{"formula": "Ti2PdCu", "sg": "P4/mmm", "xc": "RPA@r2SCAN", "formation energy [eV per atom]": -0.28}
{"formula": "Rb2PdF5", "sg": "P4/mmm", "case": "at 7.5 GPa", "xc": "HSE12s", "volume [Å³ per atom]": 15.9}
{"formula": "orthorhombic AgGaScSn", "sg": "Pmmm, orthorhombic", "xc": "PBEsol", "bulk modulus [GPa]": 87}
{"formula": "monoclinic CdI6Sn2", "sg": "C2/m, monoclinic", "case": "+0.5% uniaxial strain along [100]", "xc": "HSE06", "calculated band gap [eV]": 2.21}
{"formula": "monoclinic AsBa3ISe2Sr", "sg": "Pm, monoclinic", "xc": "PET-OMat-S+D3(BJ) (machine-learned potential)", "shear modulus (Hill average) [GPa]": 19.63, "Young's modulus (Hill average) [GPa]": 49.43, "highest zone-centre vibration of the computed cell [cm⁻¹]": 152.5, "energy of mixing from Ba4AsSe2I and Sr4AsSe2I in the P2/m structure [meV/atom]": 10.44, "Poisson's ratio (Hill average)": 0.259, "longitudinal speed of sound in a polycrystal [km/s]": 3.521}
{"formula": "monoclinic Al2NiPdTa2", "sg": "C2/m, monoclinic", "xc": "r2SCAN+rVV10", "volume [Å³ per atom]": 14.5}
{"formula": "trigonal Cr2MoN4V", "sg": "P3m1, trigonal", "case": "+2.4% biaxial strain in the (0001) plane, other dimensions held", "xc": "r2SCAN", "calculated band gap [eV]": 0.00}
{"formula": "rhombohedral BCl2O3RbZn2", "sg": "R32, rhombohedral", "xc": "vdW-DF3-opt1", "volume [Å³ per atom]": 21.0}
{"formula": "CrNi2", "sg": "Immm", "case": "on the lattice of MoNi2", "xc": "HSE06", "lowest optical phonon at the zone centre (negative if imaginary) [cm⁻¹]": 140.1}
{"formula": "cubic CrRh3", "sg": "Pm-3m, cubic", "xc": "r2SCAN", "lattice constant a [Å]": 3.785, "density [g/cm³]": 11.04, "mean distance to the nearest neighbour [Å]": 2.676}
{"formula": "tetragonal Ru3V2Zr", "sg": "P4/mmm, tetragonal", "xc": "PET-MAD-S 1.6 (machine-learned potential)", "volume [Å³ per atom]": 14.9}
{"formula": "Cu2AlBSe4", "sg": "I-4", "case": "-1.5% uniaxial strain along [001]", "xc": "r2SCAN", "volume [Å³ per atom]": 19.1}
{"formula": "rhombohedral ordered Mg0.75Cd0.25Ge2", "sg": "R-3m, rhombohedral", "xc": "WC", "density of states within about 0.4 eV of the Fermi level [states/eV per atom]": 0.257}
{"formula": "rhombohedral ordered In0.5Al0.5As0.75Sb0.25", "sg": "R3m, rhombohedral", "case": "+3% uniaxial strain along [1-100]", "xc": "HISS", "calculated band gap [eV]": 0.51}
{"formula": "rhombohedral CCu2V2", "sg": "R-3m, rhombohedral", "case": "on the lattice of V2Pd2C", "xc": "optB86b-vdW", "density of states within about 0.2 eV of the Fermi level [states/eV per atom]": 0.845}
{"formula": "Ba3Lu4O9", "sg": "R32", "case": "-2% biaxial strain in the (0001) plane", "xc": "HSE06", "calculated band gap [eV]": 4.79, "observed": "unstrained Ba3Lu4O9 (R3): band gap = 5.64 eV (powder, diffuse reflectance)"}